DFT results

compound, space group, system, measured, method, remark, result
Ru2RhAl4, R-3m, -, -, DFT (LDA), -, mean density of states in a window of roughly ±0.2 eV centred on E_F 0.412 states/eV per atom
Cd4HgS2Te3, Cm, -, -, WC, doubtful: it includes the strain energy of another functional's geometry, heat of formation -0.4 eV/atom
CuTa3Nb2Ru6, P4mm, -, -, SevenNet-l3i5 (machine-learned potential), without LO-TO splitting, highest phonon wavenumber at q = 0 (without LO–TO splitting) 240 cm^-1
CsNaZnS2, C2/c, -, -, DFT-PBEsol, -, electron band mass 0.25 m0
TlPbI3, Cmcm, biaxially strained by +2.4% in the (001) plane, unstrained TlPbI3 (Cmcm): volume = 40.81 Å³/atom (diffraction), DFT-PBEsol, -, volume per atom 41 Å³/atom
Sn2GePb, I-42d, +1.5% uniaxial strain along [001], -, DFT-HSE06, -, mean density of states in a window of roughly ±0.2 eV centred on E_F 0.037 states/eV per atom
ordered Ga0.5Al0.5Te0.375Se0.125S0.5, P3m1, "ε = -4.5% along [11-20], all other strain components zero", -, r2SCAN+D3(BJ), -, elastic strain energy 18.23 meV/atom; uniaxial stress (tension positive) -5.286 GPa
Ti3Nb3Au2, R32, -, -, DFT-PBEsol, -, reflectance R at λ = 589 nm 67.76 %; index of refraction at 589 nm 2.914; k at 589 nm 4.565; index of refraction at 193 nm 1.287; k at 193 nm 2.521
Pt3PdNi4, P4mm, -, -, DFT (LDA), without LO-TO splitting, highest phonon wavenumber at q = 0 (without LO–TO splitting) 269 cm^-1
Hf3Ga2, P4/mbm, +1% biaxial strain in the (001) plane, -, DFT-r2SCAN, -, volume per atom 19 Å³/atom
YZnSn, P63/mmc, biaxially strained by -0.5% in the (0001) plane, -, DFT-r2SCAN, "doubtful: the k-mesh, or the interpolation on it, may be too coarse", unit-cell parameter c 7.597 angstrom; shortest bond length from Y to its first coordination sphere 3.232 angstrom; largest Y–ligand distance in the first coordination shell 3.232 angstrom; lattice strain perpendicular to the (0001) planes 0.896 %
ilmenite CdSnO3, R-3, -, band gap = 3.07 eV (ilmenite), evGW@r2SCAN, -, computed band gap 3.0 eV
Ca3GeO, Imma, uniaxial strain ε = +1.5% along [010], "unstrained Ca3GeO (Imma): band gap = 0.8 eV (powder, diffuse reflectance)", DFT-HSE06, -, computed lowest direct bandgap 0.548 eV; elastic strain energy 1.696 meV/atom; uniaxial stress (tension positive) 1.688 GPa
NaCa3Ta4N8, R-3m, uniaxial strain ε = -0.75% along [11-20], -, PET-OMat-S (machine-learned potential), -, elastic strain energy 0.723 meV/atom; uniaxial stress (tension positive) -2.575 GPa
ordered GeSe0.5Te0.5, Cm, -, -, DFT-HSE06, -, absorption edge at α = 10 μm⁻¹ 1.597 eV; reflectance R at λ = 589 nm 45.21 %; index of refraction at 589 nm 4.889; k at 589 nm 1.006; index of refraction at 193 nm 0.996; k at 193 nm 2.478
CaCuBi, P4/nmm, -, -, DFT-PBEsol, without LO-TO splitting, highest phonon wavenumber at q = 0 (without LO–TO splitting) 179 cm^-1